Simulation summary

Formula  Symmetry  System  Method  Remark  Result  experimental value
CdBe₃SSe₃  R3m  neutral Cd vacancy (V(Cd)), 32-atom simulation cell  SCAN  doubtful  total spin moment per cell 1.959 Bohr magnetons  -
TiCuSb(101̄0) surface  P6₃/mmc  film 7.8 angstroms in thickness  WC  -  work function 4.5 eV  -
WSTe  -  Sb on the Te site (Sb(Te)) in a sheet, 25% Sb doping  PBE+D3(BJ)  doubtful  work function 5.5 eV  -
GeCSi₆(010) surface  Cm  film 9.3 angstroms in thickness  PET-OMat-S (machine-learned potential)  -  surface energy γ 1.2 J/m²  -
lead sulfide  -  (001)-oriented slab, ~15 Å thick, outermost Pb replaced by Sn  DFT-PBE  -  theoretical band gap Eg 0.5 eV  -
C3Si3N8  Pm  neutral Si-on-C antisite (site 1 of 3), 42-atom cell  PBE+D3(BJ)  -  theoretical largest Eg near the Fermi energy 2.360 eV; theoretical electronic gap between occupied and empty levels 2.360 eV  -
InGa2Al3P6  Cm  -  PET-MAD-S 1.6 (machine-learned potential)  -  cell volume per atom 21 A^3/atom  -
TiNbSi₄(010) surface  Amm2  film 5.3 angstroms in thickness  DFT-PBE  doubtful: it includes the strain energy of another functional's geometry  surface energy γ 2.0 J/m²  -
ScInN2  R-3m  (11-20) surface, 9.8 Å film  DFT-PBEsol  -  avg. NN distance rNN 2.152 Å; slab thickness between the outermost nuclei 8.043 Å; minimum interatomic distance 2.061 Å  -
CsK  P4/mmm  -  PBEsol+D3(BJ)  -  average DOS within approximately ±0.2 eV of the Fermi level 0.922 states/eV per atom; average vF 4.777 10⁵ m/s  -
ordered In₀.₅Ga₀.₅S₀.₅Se₀.₅  P6̄m2  Cd on the Ga site (Cd(Ga)), site fraction 1/8  PBE+D3(BJ)  doubtful: the moment doesn't fit the electron count, so bands are partly filled on this k-mesh  total spin moment per cell 0.556 Bohr magnetons; largest local magnetic moment (spin contribution) 0.032 Bohr magnetons  -
ordered Sn₀.₂₅Ge₀.₅Si₀.₂₅O₂  Cmm2  neutral O vacancy (V(O)) (next to 1 Ge, 1 O, 1 Si and 1 Sn), 24-atom cell, chemical potentials of the pure elements  MACE-MPA-0+D3(BJ) (machine-learned potential)  -  formation energy E_f 4.0 eV  -
zinc-blende CdTe  F-43m  neutral Cd vacancy, 32-atom cell, Cd-rich  PET-OMat-S (machine-learned potential)  -  formation energy E_f 2.3 eV  -
GeCrTe₃  -  Sb on the Ge site (Sb(Ge)) in a sheet, site fraction 1/6  DFT-PBEsol  -  lattice parameter along the a axis 6.816 Å; z_max − z_min of the atomic positions 3.780 Å; mean distance between the dopant and its 4 nearest neighbours 2.813 Å; per-atom area change ΔA/A0 0.868 %  -
four-layer hexagonal barium ruthenate  -  Zr on the Ru site (Zr(Ru)), site fraction 1/8  DFT-PBEsol  -  lattice parameter along the a axis 5.712 Å; cell parameter along the c axis 9.522 Å; mean distance between the dopant and its 6 nearest neighbours 2.081 Å; relative change in mean atomic volume 2.180 %  -
PdAuSn₆Bi₂(001) surface  P2  film 11.7 angstroms in thickness  DFT (r2SCAN)  doubtful: it includes the strain energy of another functional's geometry  surface energy γ 0.4 J/m²  -
ordered W₀.₅Mo₀.₅Se₀.₂₅S₀.₇₅Te  -  freestanding sheet  PET-OMat-S (machine-learned potential)  -  ΔE_mix vs. isostructural 2D WMoS₂Te₂ and 2D WMoSe₂Te₂ -0.458 meV per atom  -
ordered Ga₀.₅Al₀.₅N(112̄0) surface  P3m1  film 9.5 angstroms in thickness  DFT-PBE  -  valence band maximum below the vacuum level 5.8 eV  -
antifluorite potassium hexachloroplatinate  Fm3̄m  -  MACE-MPA-0 (machine-learned potential)  -  cell volume per atom 28 A^3/atom  volume 25.18 Å³/atom (98 K, diffraction)
MgCd  Pmma  (110) surface, 6.9 Å film  DFT (r2SCAN)  doubtful: it includes the strain energy of another functional's geometry  surface energy γ 0.8 J/m²  -
CaMnCoP₂  I4̄m2  neutral Mn vacancy (V(Mn)), 25-atom cell, chemical potentials of the pure elements  DFT-PBEsol  -  formation energy E_f 1.1 eV  -
ordered Cd₀.₅Zn₀.₅O(010) surface  Pmc2₁  film 6.1 angstroms in thickness  HSE06@PBE  -  electron affinity (EA) 5.0 eV  -
chromium(III) oxychloride  Pmmn  freestanding sheet, 1L  DFT (r2SCAN)  -  electron affinity (EA) 4.9 eV  -
ordered Sn₀.₂Si₀.₃Ge₀.₅  I4̄m2  -  DFT-PBEsol  -  lattice parameter along the a axis 4.078 Å; cell parameter along the c axis 28.89 Å  -
hP12-tungsten diboride  -  -  SCAN  -  average DOS within approximately ±0.4 eV of the Fermi level 0.256 states/eV per atom  -
tellurium  -  (0001)-oriented slab, ~8 Å thick, outermost Te replaced by Se  DFT-PBEsol  -  average DOS within approximately ±0.2 eV of the Fermi level 0.478 states/eV per atom  -
ordered Ge₀.₅Si₀.₅O₂(110) surface  C222₁  film 10.1 angstroms in thickness  HSE06@PBE  -  valence band maximum below the vacuum level 9.7 eV  -
ordered InTe₀.₅S₀.₅(100) surface  Pmn2₁  film 6.3 angstroms in thickness  DFT-PBEsol  -  surface energy γ 0.5 J/m²  -
Sb₄Se₃SI₄  Pm  -  DFT-PBEsol  -  S–neighbour distance averaged over the 3 closest atoms 2.629 Å; Se–neighbour distance averaged over the 3 closest atoms 2.745 Å  -
GeNi2O4  Fd-3m  -  DFT-PBEsol  -  total magnetic moment per atom 0.6 Bohr magnetons per atom  -
Ta3NbC4  P-6m2  neutral Ta-on-Nb antisite, 32-atom cell  DFT (r2SCAN)  -  average DOS within approximately ±0.4 eV of the Fermi level 0.379 states/eV per atom  -
indium(III) telluride  R3̄m  freestanding sheet, 2 layers thick  DFT-PBEsol  -  average DOS within approximately ±0.2 eV of the Fermi level 0.351 states/eV per atom  -